Simulation summary

Co5Al3 (Im-3m) / HSE06 / calculated E_gap 0.00 eV
ZnPd2Cu (Fm-3m) / MS0 / calculated E_gap 0.00 eV
Al4N3Sb (P3m1), at 3 GPa / HSE06 / calculated E_gap 0.00 eV
CaMnF6 (R-3), ε_biax = +1.5% in the (0001) plane, all other strains zero / r2SCAN (remark: doubtful: it relaxed to a cell whose proportions differ from the given one's by over 8%) / calculated E_gap 3.58 eV
In2Ga3P3Bi2 (R3m) / r²SCAN+SOC / calculated E_gap 0.00 eV
BaPt2Zn2 (I4/mmm), sheared by +1.12% between the [100] and [001] axes / HSE06 / calculated E_gap 0.00 eV
Sn3SSe5 (R3) / HSE06+D3(BJ) / calculated E_gap 1.45 eV; vs measured: Sn3SSe5 (alloy, P-3m1): optical gap = 1.41 eV (300 K, piezoreflectance)
Ga3Al2BAs6 (P3m1), -0.8% biaxial strain in the (0001) plane / HSE06 / calculated E_gap 0.74 eV